Simulation summary

Within r2SCAN meta-GGA, LiVH2 (C2/m) is found to have a calculated density of 3.24 g cm⁻³, a decomposition energy (negative if stable) of 78 meV per atom, an E_coh of 3.00 eV per atom and an electronic density of states at the Fermi level N(E_F) of 0.18 per eV per atom. Eu8Bi4H2O (I4/mmm, #139) was studied in r2SCAN+rVV10, where its largest atom-resolved magnetic moment equals 6.84 μB, its magnetic polarization J equals 1.60 T, its Fermi-level spin polarization magnitude equals 100 % and its energy of the lowest non-ferromagnetic order relative to the ferromagnetic state equals 4 meV per magnetic atom. BaZn2 (Imma) (compare: mixture) was studied in DFT (PBE), where its volume per atom (PBE) equals 26.61 Å^3/atom and its formation energy ΔE_f at the Perdew–Burke–Ernzerhof level equals -0.205 eV per atom. Ti5Mn2N2 (I4/mmm, #139) was studied in r2SCAN meta-GGA (remark: the magnetic order is undecided), where its magnetic moment equals 0.00 μB/atom. CsMnCl3 (cesium manganese chloride) (R-3m, #166) was studied in r2SCAN+rVV10, where its calculated density equals 3.62 g cm⁻³, its decomposition energy (negative if stable) equals -28 meV per atom and its E_coh equals 3.67 eV per atom. Measurements on it find a density of 3.48 g/cm³ (CsMnCl3 I (rhombohedral, 9-layer), immersion). Ag2WO4 (Fd-3m) was studied in DFT (PBEsol), where its calculated density equals 7.73 g cm⁻³. Experiment gives Ag2WO4 (high-temperature, Pnn2) a density of 7.88 g/cm³. Within r2SCAN meta-GGA, KNa2CuO2 (I4mm) is found to have a calculated density of 2.98 g cm⁻³ and an E_coh of 3.33 eV per atom. Li4CoTiO6 (C2, #5) was studied in r2SCAN+U, where its calculated E_gap equals 1.89 eV. Within r2SCAN+rVV10, SrSn2As2 (R-3m, #166) is found to have a B_0 of 48 GPa. Within r2SCAN meta-GGA, SrZrN2 (R-3m) is found to have a calculated density of 5.89 g cm⁻³, a decomposition energy (negative if stable) of -85 meV per atom and an E_coh of 5.82 eV per atom. Ba5O(O2)4 (I4mm) was studied in r2SCAN meta-GGA, where its average volume per atom equals 17.5 Å^3/atom. V2ClF5 (Imm2, #44) was studied in r2SCAN meta-GGA, where its average volume per atom equals 14.2 Å^3/atom. AgBiP2Se6 (R3, #146) was studied in HSE06 hybrid DFT, where its calculated E_gap equals 2.19 eV. In experiments on AgBiP2Se6 (R-3), the band gap is 1.4 eV (powder, 295 K, diffuse reflectance). Within r2SCAN+rVV10, SnCl2 (stannous chloride) (Cm, #8) is found to have a magnetic moment of 0.00 μB/atom. Within DFT (PBE), CrNiSb (F-43m, #216) is found to have a ΔH_f of -0.01 eV per atom. Within r2SCAN meta-GGA, Zn2Mo3O8 (R3m) (no spin) is found to have a B_0 of 153 GPa. CaLaRu4 (F-43m, #216) was studied in DFT (PBE), where its average volume per atom equals 18.7 Å^3/atom. Within r2SCAN+U+rVV10, MnWI5 (C2/m, #12) is found to have a magnetic moment of 0.00 μB/atom. Within HSE06 hybrid DFT, MgMoO4 (magnesium molybdate) (F-43m, #216) is found to have a calculated minimum direct band gap of 6.14 eV. Experimentally, MgMoO4 (C2/m) has a band gap of 4.97 eV (single crystal, optical absorption edge). Within r2SCAN meta-GGA, LuMgBC2 (R3m) is found to have a calculated density of 5.27 g cm⁻³ and an E_coh of 5.81 eV per atom. rock-salt barium oxide was studied in HSEsol, where its calculated minimum direct band gap equals 3.08 eV, its calculated density equals 6.21 g cm⁻³ and its decomposition energy (negative if stable) equals -492 meV per atom. Measurements on it find a smallest direct gap of 3.98 eV (NaCl type, single crystal, 2 K, direct gap at X point) and a density of 5.992 g/cm³ (rock salt, 298 K, X-ray density). Li2CuO3 (P3112) was studied in r2SCAN meta-GGA, where its calculated density equals 4.28 g cm⁻³, its decomposition energy (negative if stable) equals 80 meV per atom and its E_coh equals 3.88 eV per atom. La2GeI2 (R-3m, #166) was studied in r2SCAN+rVV10, where its ΔH_f equals -1.49 eV per atom. Li3TaO4 (lithium orthotantalate) (Pmn2_1, #31) was studied in r2SCAN meta-GGA, where its average volume per atom equals 11.2 Å^3/atom. In the lab, Li3TaO4 (C2/c) shows a volume of 9.43 Å³/atom (293 K, diffraction). Cs2YScO4 (Cmc21) was studied in DFT (PBE), where its magnetic moment equals 0.00 μB/atom. Cr2Be3Si (P6_3/mmc, #194) (NM calculation) was studied in r2SCAN meta-GGA, where its average volume per atom equals 9.4 Å^3/atom. KIrSe2 (P6_3/mmc, #194) was studied in DFT (PBE), where its ΔH_f equals -0.62 eV per atom. Be2Al2O5 (C2/c, #15) was studied in r2SCAN meta-GGA, where its average volume per atom equals 8.0 Å^3/atom. Cs2Tl3I7 (P4/mmm) was studied in r2SCAN+rVV10, where its average volume per atom equals 46.9 Å^3/atom. Within r2SCAN meta-GGA, K2Cu(CO3)2 (Fdd2, #43) is found to have a largest atom-resolved magnetic moment of 0.66 μB, a magnetic polarization J of 0.08 T and an energy of the lowest non-ferromagnetic order relative to the ferromagnetic state of 1 meV per magnetic atom. Ho5Tl4 (P6_3/mcm, #193) was studied in DFT (PBE) (remark: 4f moments left out), where its magnetic moment equals 0.00 μB/atom. Within r2SCAN meta-GGA, NaVTeO6 (P21) is found to have an average volume per atom of 12.0 Å^3/atom.